First-principles data

formula	space group	case	measured	theory	remark	result
CO<sub>2</sub> (carbon dioxide)	P6<sub>2</sub>22, No. 180	at 9 GPa	-	PBEsol	doubtful	conduction-band effective mass 0.79 m0
Sn<sub>4</sub>Si<sub>4</sub>C<sub>5</sub>Ge<sub>3</sub>	Pm, No. 6	-0.75% biaxial strain in the (100) plane	-	PET-OMat-S (machine-learned potential)	-	E(ε) − E(0) 1.016 meV per atom; average of the two in-plane principal stresses (tension taken as positive) -1.382 GPa
Li<sub>3</sub>PS<sub>4</sub> (lithium tetrathiophosphate)	I-42m, No. 121	-	-	PBE+D3(BJ)	-	conduction-band effective mass 1.15 m0
HfSnSiGeO<sub>8</sub>	Imm2, No. 44	-	-	WC	doubtful: it includes the strain energy of another functional's geometry	E<sub>f</sub> -2.31 eV/atom
CoPd	R-3m, No. 166	-	CoPd (Fm-3m): saturation moment per atom 1.16 μB (extrapolated to 0 K and infinite field, magnetic induction)	PBE	-	magnetic moment per atom 1.08 μB per atom
bcc elemental tantalum	-	-	C44 82 GPa (bcc)	PBE	-	elastic modulus C<sub>44</sub> 77.42 GPa
CaPb<sub>2</sub>	P6<sub>3</sub>/mmc, No. 194	-2% biaxial strain in the (0001) plane	-	LDA	-	mean atomic volume 28.4 A^3/atom
Ni<sub>2</sub>AlSb	Pmn2<sub>1</sub>, No. 31	-	-	PBE	-	E<sub>f</sub> -0.32 eV/atom
RuCoSi4	R-3m	at 10 GPa	-	PET-OMat-S (machine-learned potential)	-	mean atomic volume 13.3 A^3/atom
MgAg	R-3m, No. 166	-	MgAg (Pm-3m): volume 18.16 Å³/atom (diffraction)	EAM (force field)	doubtful: it relaxed to a cell whose proportions differ from the given one's by over 8%	mean atomic volume 19.5 A^3/atom
NbAs (niobium monoarsenide)	I4<sub>1</sub>md, No. 109	-	volume 17.39 Å³/atom (diffraction)	PET-OMAD-S+D3(BJ) (machine-learned potential)	-	mean atomic volume 16.6 A^3/atom
GeSi<sub>7</sub>C<sub>8</sub>	P3m1, No. 156	+2% uniaxial strain along [0001], other dimensions held	-	PBEsol	-	harmonic mean of the directional hole effective masses 0.597 m0; E(ε) − E(0) 6.733 meV per atom; uniaxial stress (tension positive) 10.18 GPa
Mn<sub>3</sub>Co<sub>3</sub>Pt<sub>2</sub>	P4mm, No. 99	+2.4% uniaxial strain along [110], other dimensions held	-	PBE	not the ground state	magnetic moment per atom 2.10 μB per atom
ScPS<sub>4</sub> (scandium thiophosphate)	I-4, No. 82	-	-	r2SCAN	doubtful: it relaxed to a cell whose proportions differ from the given one's by over 8%	elastic modulus C<sub>44</sub> 10.32 GPa
SiGe	Imm2, No. 44	-	-	PBE	-	unit-cell parameter a 3.974 Å; b-axis length 11.90 Å; lattice parameter c 5.609 Å; mass per unit volume 3.785 g/cm³; mean nearest-neighbor separation 2.399 Å; minimum distance from Si to any other atom 2.367 Å
SnSe<sub>2</sub> (stannic selenide)	-	2D form, on the lattice of PtSe2	-	HSE06	-	theoretical direct band gap 1.857 eV
PbZrO<sub>3</sub> (lead(II) zirconate)	Amm2, No. 38	+1% biaxial strain in the (001) plane	-	PBE	-	conduction-band effective mass 0.36 m0
AgAl<sub>3</sub>	C2/m, No. 12	-1.6% biaxial strain in the (001) plane	-	PBEsol	-	maximum first-shell bond length around aluminum 2.875 Å; out-of-plane strain normal to (001) 1.752 %
Ba<sub>2</sub>VTeO<sub>6</sub>	R-3m, No. 166	-	-	PBE+U	-	magnetic moment per atom 0.00 μB per atom
La2ScAlO6	Pm	-	-	PBEsol	-	theoretical direct band gap 3.844 eV
TaRuO4	P21/c	+1.2% uniaxial strain along [001]	-	PBEsol	-	magnetic moment per atom 0.10 μB per atom
FeCo<sub>2</sub>Ni<sub>4</sub>Au	Pmm2, No. 25	-	-	EAM (force field)	-	mean atomic volume 11.8 A^3/atom
WSTe	Pm, No. 6	-1% uniaxial strain along [010]	-	PBE+D3(BJ)	-	mean atomic volume 21.3 A^3/atom
Al<sub>6</sub>N<sub>5</sub>P	Cm, No. 8	-2% biaxial strain in the (001) plane	-	HSE06@PBE	-	theoretical direct band gap 1.411 eV